Computed values

compound & symmetry & case & theory & atomic volume [Å³/atom] & experimental value \\
\hline
rhombohedral AlGaSnI6 & R3, rhombohedral & uniaxial strain ∥ [1-100]: +1% & rVV10 & 40.6 & - \\
Zr3SiO & Cmcm & - & PBEsol & 16.1 & - \\
orthorhombic TaV2MoP4 & Pmm2, orthorhombic & - & HSE06 & 13.9 & - \\
cubic Hf3ZrN & Pm-3m, cubic & - & PET-OMAD-S (machine-learned potential) & 17.9 & - \\
tetragonal Al2TeSe4 & I4/m, tetragonal & - & PET-OMat-S (machine-learned potential) & 28.6 & - \\
cubic TiS2 & Fd-3m, cubic & - & PBEsol & 18.5 & TiS2 (C2/m): volume = 39.12 Å³/atom (diffraction) \\
tetragonal CdSiN2 & I-42d, tetragonal & - & LDA & 11.4 & - \\
Zn4S3Te & Pmm2 & - & r2SCAN+rVV10 & 21.8 & - \\
monoclinic Au2CdSiS3Te & Cm, monoclinic & - & HSE06 & 24.5 & - \\
cubic Ba2TlTaO6 & Fm-3m, cubic & - & PBEsol & 14.8 & - \\
orthorhombic RbK3Br4F4 & Amm2, orthorhombic & - & optB88-vdW & 24.5 & - \\
tetragonal Li4Mg2ZnCdAs4 & I-42m, tetragonal & - & PBEsol & 18.9 & - \\
tetragonal Ta4WCr & P4/mmm, tetragonal & - & PBEsol & 16.2 & - \\
monoclinic Sr2RuZnO6 & C2/m, monoclinic & - & MACE-MPA-0 (machine-learned potential) & 12.8 & - \\
triclinic Ag2GaBSSe3 & P1, triclinic & - & MACE-MPA-0 (machine-learned potential) & 21.9 & - \\
zinc-blende MgTe & - & - & PET-OMAD-S (machine-learned potential) & 33.3 & MgTe (P63mc): volume = 33.00 Å³/atom (diffraction) \\
ScZrN & P-6m2 & - & PET-OMAD-S (machine-learned potential) & 15.5 & - \\
monoclinic InAl2Ga4P4Sb3 & Cm, monoclinic & - & PET-OMat-S+D3(BJ) (machine-learned potential) & 24.2 & - \\
cubic V2NbFe & Fm-3m, cubic & - & PBEsol & 13.1 & - \\
B2 CoSi & - & - & r2SCAN+rVV10 & 10.5 & - \\
monoclinic Hg2Ge2P3As & C2, monoclinic & - & revPBE0 & 23.3 & - \\
monoclinic CsAgAsCl6 & C2, monoclinic & uniaxial strain ∥ [001]: -0.5% & PET-OMAD-S (machine-learned potential) & 32.4 & - \\
orthorhombic TaW3Mo4 & Pmmm, orthorhombic & (100)-plane biaxial strain: +1.5% & PBEsol & 16.0 & - \\
LiZnSb & F-43m & - & PBEsol & 20.9 & - \\